First-principles data

Within hybrid DFT (HSE06), magnesium zinc oxide (Mg4ZnO5) (Immm) (ε_biax = -3% in the (010) plane, all other strains zero) is found to have a calculated band gap of 5.74 eV.

Mg6NPBi2 (Fm-3m) was studied in hybrid DFT (HSE06), where its calculated min. direct gap equals 0.991 eV.

intermetallic HfV2 (I4/mmm) was studied in DFT (r2SCAN), where its ρ(300 K) equals 45.3 uOhm cm. In experiments on HfV2 (Fd-3m), the resistivity is 70 μΩ cm (polycrystal, 293 K, four-probe).

Within PET-OMAD-S (machine-learned potential), BaAu2P2 (I4/mmm) is found to have an elastic stiffness constant C44 of 34.05 GPa, a ν_VRH of 0.352, a longitudinal sound speed in the polycrystalline material of 3.579 km s⁻¹, a polycrystalline transverse sound velocity of 1.708 km s⁻¹ and an elastic Debye temperature θ_D of 209.3 K.

cesium lead zinc fluoride (Cs2PbZnF6) (Fm-3m) (keeping the Rb2PbZnF6 lattice) was studied in TASK, where its calculated min. direct gap equals 6.817 eV.

CsTe (Pbam) was studied in DFT (r2SCAN), where its shear modulus (VRH average) equals 8.10 GPa, its VRH-averaged elastic modulus E equals 20.05 GPa, its ν_VRH equals 0.238, its longitudinal sound speed in the polycrystalline material equals 2.240 km s⁻¹ and its polycrystalline transverse sound velocity equals 1.313 km s⁻¹.

Within DFT-PBEsol, yttrium rhodium silicide (Y2Rh3Si) (R-3m) is found to have a formation energy from the elements of -0.98 eV/atom.

Within DFT-PBEsol, RbScTe2 (R-3m) (+1% uniaxial strain along [1-100], other dimensions held) is found to have a lowest optical phonon frequency at Γ (imaginary shown as negative) of 65.96 cm^-1.

barium lanthanum niobium oxide (Ba2LaNbO6) (R-3) was studied in PET-OMAD-S (machine-learned potential), where its average volume per atom equals 16.1 Å3/atom. When Ba2LaNbO6 (C2/m) is measured, the volume is 15.61 Å³/atom (300 K, diffraction).

Ta2WRu (Fm-3m) was studied in hybrid DFT (HSE06), where its lowest optical phonon frequency at Γ (imaginary shown as negative) equals 170.9 cm^-1.

Within PET-OMat-S (machine-learned potential), NbRu2Al (Fm-3m) (+1% biaxial strain in the (001) plane) (remark: without LO-TO splitting) is found to have a highest Γ-point phonon frequency of 295 cm^-1.

Al2B3P4As (R3m) was studied in optB88-vdW (remark: doubtful: it includes the strain energy of another functional's geometry), where its formation energy from the elements equals -0.27 eV/atom.

Within DFT (LDA), cesium indium selenide (CsInSe) (Cmcm) (remark: without LO-TO splitting) is found to have a highest Γ-point phonon frequency of 184 cm^-1.

NbAgCo3Ni (R3m) was studied in CHGNet 0.3.0 (machine-learned potential), where its lowest optical phonon frequency at Γ (imaginary shown as negative) equals -83.62 cm^-1.

Sc2ZrIn (Pmm2) was studied in DFT (r2SCAN), where its cell parameter a equals 3.368 Å, its lattice constant b equals 4.354 Å, its c lattice constant equals 6.317 Å, its density equals 5.305 g/cc and its ⟨d_NN⟩ equals 3.114 Å.

CoSnCl5F (P1) (under 1 GPa pressure) was studied in hybrid DFT (HSE06), where its cell parameter a equals 5.971 Å, its lattice constant b equals 6.004 Å, its c lattice constant equals 6.363 Å, its density equals 3.630 g/cc, its ⟨d_NN⟩ equals 2.292 Å and its distance from cobalt to the closest atom in its first coordination shell equals 2.093 Å.

MgHfIrZn (F-43m) was studied in DFT-PBEsol, where its formation energy from the elements equals -0.46 eV/atom.

intermetallic NbGa (Cmcm) was studied in DFT-PBEsol, where its formation energy from the elements equals -0.38 eV/atom.

Within DFT (r2SCAN), intermetallic LaPt2Au (P4/mmm) is found to have a formation energy from the elements of -0.79 eV/atom.

CdSn4O5 (I-4m2) was studied in DFT-PBEsol, where its formation energy from the elements equals -0.90 eV/atom.

Within DFT (r2SCAN), magnesium cadmium beryllium selenide (Mg2Cd2BeSe5) (Imm2) is found to have a lowest optical phonon frequency at Γ (imaginary shown as negative) of 38.81 cm^-1, an average electronic part of the relative permittivity of 5.337 and a directionally averaged long-wavelength refractive index of 2.310.

Within PET-OMat-S (machine-learned potential), ScAsS (P4/nmm) is found to have a shear modulus (VRH average) of 52.32 GPa, a VRH-averaged elastic modulus E of 131.3 GPa, an elastic stiffness constant C11 of 170.8 GPa, an elastic stiffness constant C12 of 77.13 GPa, an elastic stiffness constant C13 of 37.10 GPa and an elastic stiffness constant C33 of 165.2 GPa.

Within DFT-PBEsol, MgLuAlO4 (Imma) is found to have a static ε_r of 12.6.

Within DFT-PBEsol, ScAlN2 (P4/mmm) (remark: without LO-TO splitting) is found to have a highest Γ-point phonon frequency of 630 cm^-1.

Within MACE-MPA-0 (machine-learned potential), strontium yttrium silicide (SrYSi) (P4/nmm) (remark: without LO-TO splitting) is found to have a highest Γ-point phonon frequency of 201 cm^-1.

Within rVV10, Pb4Te2Br3Cl (Cm) is found to have a bulk modulus B_0 of 24 GPa.

BaZnOSe (P3m1) was studied in HISS+SOC (remark: without LO-TO splitting), where its highest Γ-point phonon frequency equals 547 cm^-1.

FeCN2 (R-3m) (keeping the MnCN2 lattice) was studied in AM05, where its magnetic moment equals 0.00 μB/atom.

Within mBEEF, Dy2AsO2 (I4/mmm) (remark: doubtful: it includes the strain energy of another functional's geometry) is found to have a formation energy from the elements of -2.74 eV/atom.

mercury cadmium tin antimonide (HgCdSn2Sb4) (I-4) was studied in rev-vdW-DF2, where its calculated band gap equals 0.00 eV.

rock-salt ZnO (Fm-3m) (-0.5% uniaxial strain along [001]) was studied in DFT-PBEsol, where its average volume per atom equals 9.7 Å3/atom. In the lab, unstrained ZnO (P63mc) shows a volume of 11.80 Å³/atom (diffraction).

intermetallic MgHfRuRh (F-43m) was studied in BEEF-vdW, where its formation energy from the elements equals -0.64 eV/atom.